Calculated properties

r2SCAN gives LiF [Fm3̄m] (3 GPa) a volume of 7.6 Å³ per atom. In the lab, LiF (Fm-3m) at ambient pressure shows a volume of 8.17 Å³/atom (diffraction).